Calculated properties

| Crystal | Symmetry | Case | expt. | Functional | Remark | Result |
|---|---|---|---|---|---|---|
| cubic Ti$_{2}$ReIn | Fm$\bar{3}$m, cubic | - | - | DFT (r2SCAN) | - | magnetic moment 0.00 μ_B/atom |
| orthorhombic Co$_{5}$Al$_{3}$ | Cmmm, orthorhombic | (110) surface | - | DFT (r2SCAN) | - | vacuum work function 4.51 eV |
| LiLaO2 | P21/c | - | - | DFT (r2SCAN) | - | minimum anti-site pair energy 1.96 eV |
| trigonal Cd$_{5}$ZnO$_{6}$ | P31m, trigonal | - | - | DFT (r2SCAN) | - | mass per unit volume 6.49 g/cm3; E$_{compound}$ − E$_{competing}$ phases 69 meV atom⁻¹; cohesive energy 3.22 eV per atom |
| hexagonal TiCoGa | P$\bar{6}$2m, hexagonal | (11$\bar{2}$1) surface | - | DFT (r2SCAN) | on the CoGa side of (11−21), with the saddle 0.48 eV below the gas | r²SCAN barrier height E$_{b}$ for dissociative chemisorption of gaseous H$_{2}$O 0.00 eV |
| SrPdGa3 | Cmcm | - | - | DFT-PBEsol | - | average volume per atom 19.7 Å^3/atom |
| tetragonal ZrMn$_{3}$Pd$_{12}$ | P4/mmm, tetragonal | - | - | DFT (r2SCAN) | - | formation energy from the elements -0.49 eV per atom |
| NdZnSbO | P4/nmm | - | - | hybrid DFT (HSE06) | 4f levels left out | calculated min. direct gap 0.83 eV |
| NaCl-type ScS | - | - | density = 3.59 g/cm³ (pycnometry) | DFT-PBEsol | - | mass per unit volume 3.75 g/cm3; E$_{compound}$ − E$_{competing}$ phases 19 meV atom⁻¹; density of states at the Fermi energy 0.50 per eV per atom |
| rhombohedral Mg$_{2}$ScTaO$_{6}$ | R3, rhombohedral | - | - | DFT (r2SCAN) | - | magnetic moment 0.00 μ_B/atom |
| hexagonal LaPt$_{5}$ | P6/mmm, hexagonal | neutral platinum vacancy defect (v$_\text{Pt}$) | - | r²SCAN with the RPA's correction | - | RPA-corrected platinum vacancy formation energy 1.24 eV |
| trigonal Tm$_{2}$Pd$_{3}$In | P$\bar{3}$m1, trigonal | - | - | DFT (r2SCAN) | - | bulk modulus B$_{0}$ 113 GPa |
| trigonal CdSb$_{2}$O$_{6}$ | P$\bar{3}$1m, trigonal | - | optical gap = 3.48 eV (at an unstated temperature, from a diffuse-reflectance Tauc plot, on a powder) | hybrid DFT (HSE06) | - | calculated E$_{gap}$ 3.53 eV |
| Ba4TiBi4 | P-43n | - | - | r²SCAN+rVV10 | - | average volume per atom 41.9 Å^3/atom |
| orthorhombic TiV$_{2}$S$_{3}$ | Pnma, orthorhombic | spin-unpolarized | - | DFT (r2SCAN) | - | average volume per atom 14.2 Å^3/atom |
| monoclinic CuNi$_{2}$O$_{4}$ | C2/m, monoclinic | - | - | DFT (r2SCAN) | - | magnetic moment 0.14 μ_B/atom |
| Cu3Au-type Ni$_{3}$In | - | - | - | DFT-PBEsol | - | max. atomic moment 0.25 Bohr magnetons; J$_{s}$ 0.16 T; absolute spin polarisation at the Fermi level 63 %; magnetic energy difference ΔE = E$_{other}$ − E$_{FM}$ (lowest-energy other order) 5 meV per magnetic atom |
| UPt8 | I4/mmm | (211) surface | - | r²SCAN+rVV10 | - | E$_{surf}$ 2.21 J m⁻² |
| rhombohedral Ca$_{4}$S$_{3}$ | R$\bar{3}$m, rhombohedral | - | - | r²SCAN+rVV10 | - | shear modulus G 29 GPa; elastic modulus (E) 72 GPa |
| rhombohedral Bi$_{6}$TeO$_{12}$ | R$\bar{3}$, rhombohedral | - | - | r²SCANh | - | calculated E$_{gap}$ 3.75 eV |
| orthorhombic Sr$_{2}$Au$_{3}$Si | Pmm2, orthorhombic | - | - | DFT (r2SCAN) | - | bulk modulus B$_{0}$ 60 GPa |
| cubic Al$_{5}$Se$_{8}$ | F$\bar{4}$3m, cubic | - | - | r²SCAN+rVV10 | - | magnetic moment 0.00 μ_B/atom |
| monoclinic Ag$_{2}$CdSnTe$_{3}$S | Cm, monoclinic | - | - | QSGW | - | calculated E$_{gap}$ 0.98 eV |
| monoclinic Sc$_{2}$GeO$_{5}$ | C2/c, monoclinic | - | - | the study of doping limits (r²SCAN, against HSE06's band edges) | - | p-type doping limit above the VBM 1.86 eV; n-type pinning energy below the CBM 1.85 eV |